* HfZr$_{2}$N (100) surface (space group Immm), 9.9 Å film: HSE06 (remark: doubtful: it includes the strain energy of another functional's geometry) E$_{surf}$ 2.38 J/m^2
* PuSb (space group Fm$\bar{3}$m): HSE06 net magnetization 2.54 μB/atom [measured: net moment = 0.335 μB/atom (by magnetisation measurements)]
* Rb2PdH2 (space group I4/mmm), (001) surface, 19.0 Å film: r2SCAN ionization potential (IP) 1.86 eV
* Nb$_{2}$CoSi$_{2}$ (010) surface (space group C2/m), 3.7 Å film: r2SCAN+rVV10 E$_{surf}$ 2.92 J/m^2
* VMn$_{5}$Ga$_{4}$ (110) surface (space group P4/mmm), 8.0 Å film: LDA (remark: doubtful: it includes the strain energy of another functional's geometry) E$_{surf}$ 2.17 J/m^2
* MnFe$_{2}$Pt$_{2}$Ni$_{5}$ (space group P4/mmm), nickel-site gold (next to 4 Fe, 4 Ni and 4 Pt), 10% Au: r2SCAN density of states within about 0.4 eV of the Fermi energy 0.869 states/eV per atom, spin polarization P close to the Fermi level -53.39 %, M$_{tot}$ per cell 27.36 μ_B, largest local spin magnetic moment μ$_{spin}$ 3.778 μ_B
* La2O3 (space group R-3c), (0001) surface, 5.1 Å film: HSE06 calculated lowest direct bandgap 3.343 eV [measured: La2O3 (C-form, Ia-3): optical gap = 5.6 eV (film, onset of strong absorption, UV absorption edge)]
* Zr$_{5}$TiSn$_{2}$ (space group Pm): vdW-DF-cx (remark: doubtful: it includes the strain energy of another functional's geometry) mixing energy relative to Ti$_{3}$Sn and Zr$_{3}$Sn in the Pmmn structure 16.64 meV atom⁻¹
* Cd$_{3}$Hg$_{2}$S$_{2}$Te$_{3}$ (11$\bar{2}$0) surface (space group R3m), 8.8 Å film: mBEEF E$_{vac}$ − E$_{CBM}$ 4.35 eV
* Ag$_{2}$F$_{5}$ (100) surface (space group C2/c), 13.5 Å film: r2SCAN calculated band gap E$_{g}$ 0.00 eV
* TiAgCuAl (space group P4mm): EAM (force field) atomic volume 16.1 Å³/atom
* Sr$_{3}$Hf$_{2}$O$_{7}$ (space group Ccce), oxygen-site sulfur (site 2 of 3), 1 in 14: HSE06 (remark: doubtful: it includes the strain energy of another functional's geometry) substitution energy E$_{sub}$ 2.31 eV
* BaSrBiF2 (space group I4mm): HSE06 calculated band gap E$_{g}$ 0.00 eV
* MnPdP (100) surface (space group P4/nmm), 3.6 Å film: PBEsol (remark: doubtful) density of states within about 0.2 eV of the Fermi energy 0.601 states/eV per atom
* InAl$_{3}$P$_{2}$As$_{2}$ (11$\bar{2}$0) surface (space group R3m), 6.0 Å film: r2SCAN+SOC (remark: doubtful: it includes the strain energy of another functional's geometry) E$_{surf}$ 0.89 J/m^2
* Pb$_{7}$S$_{2}$Se$_{3}$Te$_{2}$ (space group P$\bar{1}$), neutral lead vacancy (next to 1 S and 5 Se), 28-atom cell, from the pure elements: PET-OMAD-S (machine-learned potential) defect formation energy 1.61 eV
* SrCaAg (space group C2/m), (110) surface, 12.1 Å film: HISS (remark: doubtful: it includes the strain energy of another functional's geometry) E$_{surf}$ 0.56 J/m^2
* Fe$_{3}$Sn$_{4}$ (space group C2/m), neutral tin interstitial, 28-atom cell: HISS density of states within about 0.4 eV of the Fermi energy 0.227 states/eV per atom, spin polarization P close to the Fermi level -7.00 %, M$_{tot}$ per cell 0.379 μ_B, largest local spin magnetic moment μ$_{spin}$ 2.786 μ_B
* TiCoSn (space group Pnma), tin-site lead, 1 in 8: HISS density of states within about 0.4 eV of the Fermi energy 0.336 states/eV per atom
* PbSi2C3 (space group P3m1), Ga substituting for Si (site 1 of 4), 1 in 12: r2SCAN unit-cell parameter a 3.291 Å, c 16.51 Å, mean dopant–neighbour distance over the 4 closest atoms 2.080 Å, change in average atomic volume 0.902 %
* La$_{2}$NiPtO$_{6}$ (010) surface (space group P2$_{1}$/c), 5.7 Å film: HSE12s calculated band gap E$_{g}$ 1.40 eV
* ZrIrCo$_{4}$ (space group F$\bar{4}$3m), cobalt-site nickel, 1 in 16: OFR2 density of states within about 0.4 eV of the Fermi energy 1.187 states/eV per atom, spin polarization P close to the Fermi level -59.04 %, M$_{tot}$ per cell 23.74 μ_B, largest local spin magnetic moment μ$_{spin}$ 1.556 μ_B
* Hf2Si (space group I4/mcm), Ru substituting for Hf, 1 in 16: r2SCAN unit-cell parameter a 6.468 Å, c 5.193 Å, mean dopant–neighbour distance over the 15 closest atoms 3.116 Å, change in average atomic volume -2.307 %
* Ba4SnP (space group P4/mmm): HSE06 density of states within about 0.4 eV of the Fermi energy 0.436 states/eV per atom
* orthorhombic SiS2 (space group Ibam), Ir substituting for Si, 1 in 16: r2SCAN M$_{tot}$ per cell 1 μ_B, largest local spin magnetic moment μ$_{spin}$ 0.427 μ_B
* LaCo$_{2}$GeN (space group Cmcm): LDA density of states within about 0.4 eV of the Fermi energy 0.905 states/eV per atom, spin polarization P close to the Fermi level -1.06 %, largest local spin magnetic moment μ$_{spin}$ 0.409 μ_B
* Sc$_{6}$N$_{5}$ (space group C2/m), neutral nitrogen vacancy (site 1 of 3), 33-atom cell, Sc-rich: MACE-MPA-0 (machine-learned potential) defect formation energy 0.29 eV
* SrScCuSeTe$_{2}$ (110) surface (space group Cmcm), 7.9 Å film: rev-vdW-DF2 E$_{vac}$ − E$_{CBM}$ 3.81 eV
* BaZnCdGa$_{2}$ (space group C2): PBEsol density of states within about 0.4 eV of the Fermi energy 0.454 states/eV per atom
* Ti2NbPd (space group P4/mmm), (110) surface, 11.2 Å film: r2SCAN calculated band gap E$_{g}$ 0.00 eV
* Mg$_{2}$CdZnTe$_{4}$ (space group Cm): LDA direction-averaged hole mass m$_{h}$ (harmonic mean) 0.330 m₀
* Sr3Au4Cu2 (space group C2/m), (001) surface, 8.4 Å film: HSE12s work function 3.05 eV